Benchmark for Ta6S (P-1)

Volume: measured: 17.26 Å³/atom (diffraction) | calculated: DFT-HSE06 17.47 Å³/atom; HISS 17.4 Å³/atom; r2SCAN+rVV10 17.32 Å³/atom; DFT-PBEsol 17.13 Å³/atom; DFT-r2SCAN 17.47 Å³/atom; SevenNet-l3i5 (machine-learned potential) 17.69 Å³/atom